{"formula": "Pt2Pd2GeSi3", "sg": "Pm", "case": "(001)-plane biaxial strain: +2%", "xc": "revPBE", "density of states within about 0.2 eV of the Fermi energy [states/eV per atom]": 0.232}
{"formula": "WMo7", "sg": "P2/m", "case": "-2.4% biaxial strain in the (100) plane", "xc": "DFT-LDA", "density of states within about 0.2 eV of the Fermi energy [states/eV per atom]": 0.638, "average in-plane stress (tensile positive) [GPa]": -10.99}
{"formula": "AgScOSe", "sg": "Pmm2", "case": "at the lattice parameters of AgAlOSe", "xc": "PBE+D3(BJ)", "remark": "doubtful", "density of states within about 0.2 eV of the Fermi energy [states/eV per atom]": 0.216}
{"formula": "RuPdGe2", "sg": "P21", "case": "(001)-plane biaxial strain: -2.4%", "xc": "GGA-PBE", "remark": "doubtful", "density of states within about 0.2 eV of the Fermi energy [states/eV per atom]": 0.182}
{"formula": "FeCo5", "sg": "P-3m1", "xc": "WC", "density of states within about 0.2 eV of the Fermi energy [states/eV per atom]": 1.109, "spin polarization near the Fermi level [%]": -66.27, "largest atomic spin magnetic moment [μB]": 2.421}
{"formula": "CoGe2", "sg": "P-3m1", "xc": "GGA-PBEsol", "density of states within about 0.2 eV of the Fermi energy [states/eV per atom]": 0.651, "largest atomic spin magnetic moment [μB]": 0.000}
{"formula": "HfWV2Si4", "sg": "Pm", "xc": "LAK", "density of states within about 0.2 eV of the Fermi energy [states/eV per atom]": 0.525, "spin polarization near the Fermi level [%]": -15.97, "largest atomic spin magnetic moment [μB]": 1.205}
{"formula": "WCo3PtPd3", "sg": "P-4m2", "case": "at the lattice parameters of WCo3PtNi3", "xc": "r²SCAN", "density of states within about 0.2 eV of the Fermi energy [states/eV per atom]": 0.560, "spin polarization near the Fermi level [%]": -47.24, "largest atomic spin magnetic moment [μB]": 1.314}
{"formula": "cobalt", "sg": "Fm-3m", "xc": "DFT-LDA", "density of states within about 0.2 eV of the Fermi energy [states/eV per atom]": 1.224, "average band velocity magnitude at EF [10⁵ m/s]": 3.528, "spin polarization near the Fermi level [%]": -64.79, "largest atomic spin magnetic moment [μB]": 1.577, "lab value": "Co (cubic close-packed (fcc), nanocrystalline, Fm-3m): ordered moment = 1.8 μB (film, 21.6 nm, for Co, 300 K, SQUID magnetometry)"}
{"formula": "Ag2CoMnO4", "sg": "I-4m2", "xc": "WC", "density of states within about 0.2 eV of the Fermi energy [states/eV per atom]": 0.681, "spin polarization near the Fermi level [%]": -35.55, "largest atomic spin magnetic moment [μB]": 3.390}
{"formula": "Ba3Al2Si2", "sg": "Immm", "case": "(001)-plane biaxial strain: -1%", "xc": "GGA-PBEsol", "density of states within about 0.2 eV of the Fermi energy [states/eV per atom]": 0.540, "energy relative to the unstrained structure [meV/atom]": 1.613, "average in-plane stress (tensile positive) [GPa]": -0.781}
{"formula": "Nb4CNS2", "sg": "P-3m1", "case": "sheared by +1.2% between the [1-100] and [0001] axes", "xc": "GGA-PBE", "density of states within about 0.2 eV of the Fermi energy [states/eV per atom]": 0.548, "energy relative to the unstrained structure [meV/atom]": 0.587, "τ_shear [GPa]": 1.126}
{"formula": "ZrCr3N4", "sg": "Cmmm", "xc": "GGA-PBE", "remark": "not the ground state; doubtful", "density of states within about 0.2 eV of the Fermi energy [states/eV per atom]": 0.393, "spin polarization near the Fermi level [%]": 28.23}
{"formula": "TaMoS2Se2", "sg": "P-6m2", "case": "uniaxial strain ε = -1.5% along [1-100]", "xc": "PBE+D3(BJ)", "density of states within about 0.2 eV of the Fermi energy [states/eV per atom]": 0.447, "energy relative to the unstrained structure [meV/atom]": 2.590, "uniaxial stress (tension positive) [GPa]": -2.764}
{"formula": "CrFeCu4Ge2", "sg": "R-3m", "xc": "GGA-PBEsol", "density of states within about 0.2 eV of the Fermi energy [states/eV per atom]": 0.666, "spin polarization near the Fermi level [%]": -31.06, "largest atomic spin magnetic moment [μB]": 3.266}
{"formula": "AgTlSe2", "sg": "I-4m2", "xc": "r²SCAN+D4", "density of states within about 0.2 eV of the Fermi energy [states/eV per atom]": 0.597, "average band velocity magnitude at EF [10⁵ m/s]": 5.293}
{"formula": "InBNSb", "sg": "Cm", "xc": "vdW-DF-cx", "remark": "doubtful", "density of states within about 0.2 eV of the Fermi energy [states/eV per atom]": 0.205}
{"formula": "CsTlBr3", "sg": "Pm-3m", "case": "uniaxial strain ε = +3% along [110]", "xc": "DFT-LDA", "density of states within about 0.2 eV of the Fermi energy [states/eV per atom]": 0.248}
{"formula": "BaZrAu4Al4", "sg": "P4mm", "case": "at 2 GPa", "xc": "optB88-vdW", "density of states within about 0.2 eV of the Fermi energy [states/eV per atom]": 0.514}
{"formula": "CuZnBiS4", "sg": "I-4", "case": "at 0.5 GPa", "xc": "r²SCAN", "remark": "doubtful", "density of states within about 0.2 eV of the Fermi energy [states/eV per atom]": 0.225}
{"formula": "PbH4", "sg": "Cmcm", "case": "on the lattice of SnH4", "xc": "DFT-LDA", "density of states within about 0.2 eV of the Fermi energy [states/eV per atom]": 0.129}
{"formula": "TiS", "sg": "P-6m2", "xc": "GGA-PBEsol", "remark": "doubtful", "density of states within about 0.2 eV of the Fermi energy [states/eV per atom]": 0.186}
{"formula": "CaMnBi2", "sg": "I-4m2", "case": "uniaxial strain ∥ [100]: +4.5%, transverse dimensions constant", "xc": "GGA-PBEsol", "remark": "doubtful", "density of states within about 0.2 eV of the Fermi energy [states/eV per atom]": 0.273}
{"formula": "VMo4", "sg": "Fmmm", "xc": "DFT-LDA", "density of states within about 0.2 eV of the Fermi energy [states/eV per atom]": 0.559}
{"formula": "bcc iron", "xc": "r²SCAN", "density of states within about 0.2 eV of the Fermi energy [states/eV per atom]": 0.735, "average band velocity magnitude at EF [10⁵ m/s]": 4.555, "spin polarization near the Fermi level [%]": -66.24, "largest atomic spin magnetic moment [μB]": 2.814, "lab value": "ordered moment = 2.2 μB (for Fe, neutron scattering)"}
{"formula": "B2 ZrRu", "xc": "GGA-PBE", "density of states within about 0.2 eV of the Fermi energy [states/eV per atom]": 0.316, "average band velocity magnitude at EF [10⁵ m/s]": 6.069, "G_VRH [GPa]": 79.92, "E_VRH [GPa]": 209.2, "elastic modulus C11 [GPa]": 331.7, "elastic modulus C12 [GPa]": 108.2}
{"formula": "HfScW2Mo2", "sg": "Imm2", "xc": "WC", "density of states within about 0.2 eV of the Fermi energy [states/eV per atom]": 0.717}
{"formula": "L12 Pt3Al", "case": "at the lattice parameters of Pt3Ga", "xc": "GGA-PBE", "density of states within about 0.2 eV of the Fermi energy [states/eV per atom]": 0.720, "average band velocity magnitude at EF [10⁵ m/s]": 3.695, "G_VRH [GPa]": 85.33, "E_VRH [GPa]": 224.8, "elastic modulus C11 [GPa]": 291.6, "elastic modulus C12 [GPa]": 161.7}
{"formula": "Ni3AlC", "sg": "Pm-3m", "xc": "r²SCAN", "remark": "doubtful: the average over energy may be far from the value at the Fermi level itself, and can even change the other way", "density of states within about 0.2 eV of the Fermi energy [states/eV per atom]": 0.389}
{"formula": "TiTaW6", "sg": "Pmmm", "case": "(001)-plane biaxial strain: +0.8%", "xc": "AM05", "density of states within about 0.2 eV of the Fermi energy [states/eV per atom]": 0.520}
{"formula": "SnGe3", "sg": "R3m", "case": "(0001)-plane biaxial strain: +0.5%", "xc": "LAK", "density of states within about 0.2 eV of the Fermi energy [states/eV per atom]": 0.022}
{"formula": "tantalum monocarbide", "sg": "R3m", "xc": "r²SCAN", "density of states within about 0.2 eV of the Fermi energy [states/eV per atom]": 0.394}